Computed values

Se2Ta (space group #160), at a pressure of 6 GPa by r²SCAN+D3(BJ)-ATM => atomic volume 20.1 A^3/atom; vs measured: Se2Ta (P63/mmc) at ambient pressure: volume = 21.75 Å³/atom (diffraction)
F3Ga2 (space group #12), at a pressure of 16 GPa by PBEsol => atomic volume 11.4 A^3/atom
TiCl2 (space group Fmm2), +0.5% biaxial strain in the (010) plane by rVV10 => atomic volume 19.9 A^3/atom
MoOs3 (space group #59), +1.5% biaxial strain parallel to (100) by rev-vdW-DF2 => atomic volume 14.8 A^3/atom
Al4Sb3Se (space group #65) by BEEF-vdW => atomic volume 23.3 A^3/atom
Cu3S3TaTe (space group #160) by MACE-MPA-0 (machine-learned potential) => atomic volume 22.9 A^3/atom
CuGaTeS (space group Cc), +1% biaxial strain in the (001) plane by r2SCAN => atomic volume 22.8 A^3/atom
SiTe (space group C2), +1% uniaxial strain along [100] by HSE06+D3 => atomic volume 31.1 A^3/atom